compound, symmetry, case, experiment, method, remark, result
wurtzite zinc monoselenide, "P63mc, #186", +0.5% strain applied along the [0001] axis, -, DFT (PBEsol), -, minimum optical phonon frequency ω_min at the Γ point (imaginary modes negative) 51.90 cm⁻¹
SrCuOS, "Cmcm, #63", -, -, MACE-MPA-0 (machine-learned potential), -, bulk modulus 54 GPa
Bi3MnWO9, "P21, #4", -, -, PBE+U, -, formation energy from the elements -1.9 eV atom⁻¹
ZnSiN2, P3m1, -0.8% uniaxial strain along [1-100], -, DFT (PBEsol), -, volume 10 Å3/atom
LiInV2O6, P4/mmm, -, -, PET-OMat-S (machine-learned potential), without LO-TO splitting, highest-frequency Γ mode without LO–TO splitting 826 cm⁻¹
α-quartz silicon(IV) oxide, -, -, "highest zone-centre phonon 1157 cm⁻¹ (1.5 K, infrared reflectivity fit)", PBEsol+D3(BJ)-ATM, without LO-TO splitting, highest-frequency Γ mode without LO–TO splitting 1128 cm⁻¹
Pt5InPb, P4/mmm, -, -, BLYP, -, average DOS within approximately ±0.2 eV of the Fermi level 0.446 states/eV per atom
wurtzite gallium mononitride, "P63mc, #186", ε_biax = +2% in the (0001) plane, unstrained GaN (P63mc): volume 11.52 Å³/atom (diffraction), DFT (PBE), -, volume 12 Å3/atom
GeSi5C5Sn, "Cm, #8", -, -, MACE-MPA-0 (machine-learned potential), -, bulk modulus 150 GPa
ScSnGeSbSe5, P3m1, +2% biaxial strain in the (0001) plane, -, rVV10, -, electron effective mass 0.32 m₀
Mg2Ni3Ga, "R-3m, #166", +4.5% strain applied along the [1-100] axis, -, DFT (PBE), -, theoretical energy band gap 0.0 eV
Zn2ScAl3O8, "Cm, #8", -, -, DFT (PBE), -, Sc-site bond length averaged over the 6 nearest neighbours 2.147 angstrom
La2NiS4, I4/mmm, -2% uniaxial strain along [001], -, DFT (PBE), -, volume 23 Å3/atom
MoFeCuMg, "P4mm, #99", -, -, DFT (PBEsol), -, volume 14 Å3/atom
Cd3SeTe2, "I-4m2, #119", -, -, Stillinger-Weber (force field), -, Voigt–Reuss–Hill shear modulus 22.72 GPa; E_Hill 58.51 GPa; single-crystal elastic constant C11 77.94 GPa; single-crystal elastic constant C12 25.41 GPa; single-crystal elastic constant C13 34.09 GPa; single-crystal elastic constant C33 70.10 GPa
Lu2Si2O7, C2/m, -, -, DFT (PBE), -, minimum first-shell coordination distance d_min of Si 1.638 angstrom; longest Si bond length in the first coordination shell 1.649 angstrom